compound, symmetry, case, method, remark, result, experiment
Ba2MnO6Sn, "Fm-3m, No. 225", -, HSE06, not the ground state, lowest optical phonon at the zone centre (negative if imaginary) 133.4 cm⁻¹, -
cubic Laves phase Co2Nb, -, under biaxial strain of +3% in the (001) plane, PBEsol, -, "density of states within about 0.2 eV of the Fermi level 1.652 states/eV per atom; energy relative to the unstrained cell 26.69 meV/atom; mean in-plane stress, positive in tension 10.99 GPa", -
LiNbO3-type O3TiZn, "R3c, No. 161", "[1-100] axis strained by +1.6%, remaining dimensions unchanged", rigid-ion Morse (force field), -, "energy relative to the unstrained cell 2.767 meV/atom; uniaxial stress, positive in tension 5.354 GPa", -
AlO6Sc2Y, "R-3, No. 148", -, PBEsol, without LO-TO splitting, top optical phonon 648 cm⁻¹, -
O4PbZn3, "P-4m2, No. 115", -, BLYP, -, theoretical band gap 0.64 eV, -
O2Si, "C222_1, No. 20", +3% [001] uniaxial strain, HSE06, -, theoretical smallest direct gap 7.456 eV, "unstrained O2Si (P42/mnm): optical gap = 8.75 eV (single crystal, 290 K, optical absorption threshold)"
Ag2CdS4Si, "I-42m, No. 121", -, r²SCAN+D3(BJ)-ATM+SOC, -, theoretical band gap 1.45 eV, "Ag2CdS4Si (Pmn21): band gap = 2.56 eV (powder, diffuse reflectance)"
F6KLaPb, "P3, No. 143", -, PBEsol, -, mean electron mass 1.77 electron masses, -
ordered Mg0.5Zn0.5S, "P-4m2, No. 115", -, PET-MAD-S 1.6 (machine-learned potential), -, energy relative to the R3m structure -5.06 meV/atom, -
BiIn2SbTe6, "Pm, No. 6", under biaxial strain of -3% in the (001) plane, LDA, -, density of states within about 0.2 eV of the Fermi level 0.115 states/eV per atom, -
O2PdRh delafossite, -, -, PBEsol, -, volume 11.8 Å³ per atom, -
Co2HfSi2, "I4/mmm, No. 139", "+2% biaxial strain in (110), no Poisson relaxation", r2SCAN, -, lowest optical phonon at the zone centre (negative if imaginary) 123.5 cm⁻¹, -
CaLaMg6, "P-6m2, No. 187", -, PET-OMat-S (machine-learned potential), -, bulk modulus 32 GPa, -
Y2PtAu, Fm-3m, -, r2SCAN, -, density 10.73 g/cm³; mean distance to the nearest neighbour 3.059 Å; lattice constant a 7.065 Å; mean distance from the Au site to its 8 nearest neighbours 3.059 Å, -
Sn9Si, R3m, +3% biaxial strain in the (0001) plane, LDA, -, volume 34.1 Å³ per atom, -
FeGaInMn, "Pmmm, No. 47", under biaxial strain of -1% in the (010) plane, optB88-vdW, -, "density of states within about 0.2 eV of the Fermi level 0.732 states/eV per atom; mean Fermi velocity 3.399 10⁵ m/s; spin polarisation near the Fermi level -43.94 %; largest spin moment on one atom 2.784 μB; energy relative to the unstrained cell 2.150 meV/atom; mean in-plane stress, positive in tension -2.289 GPa", -
Zr2SeS, Imma, -, PBEsol, -, density of states within about 0.2 eV of the Fermi level 0.707 states/eV per atom, -
NbS2Se3Sn3, "P3m1, No. 156", -, r²SCAN+rVV10, -, lowest optical phonon at the zone centre (negative if imaginary) 19.09 cm⁻¹, -
CaIrTi, "P4/nmm, No. 129", -, PET-OMat-S (machine-learned potential), -, shear modulus (Hill average) 21.94 GPa; Young's modulus (Hill average) 58.77 GPa; elastic constant C11 108.6 GPa; elastic constant C12 68.41 GPa; elastic constant C13 50.20 GPa; elastic constant C33 54.74 GPa, -
Cl4Cs2F2Mn, "I4/mmm, No. 139", -, r²SCAN+rVV10, -, energy of formation -2.24 eV per atom, -
FO2PbSb, "P2_1/m, No. 11", -, DD-r²SCANH+SOC, -, theoretical smallest direct gap 4.587 eV, -
2H-AsIn, -, -, SCAN0, -, volume 27.6 Å³ per atom, AsIn (F-43m): volume = 27.79 Å³/atom (diffraction)
Au2MgMnN2Ni4, "I4/mmm, No. 139", under biaxial strain of -1% in the (100) plane, LDA, not the ground state, density of states within about 0.2 eV of the Fermi level 0.569 states/eV per atom; spin polarisation near the Fermi level -5.29 %; largest spin moment on one atom 2.975 μB, -
ordered Sc0.5Al0.5N, "I4_1/amd, No. 141", -, r2SCAN, -, lowest optical phonon at the zone centre (negative if imaginary) 83.05 cm⁻¹, -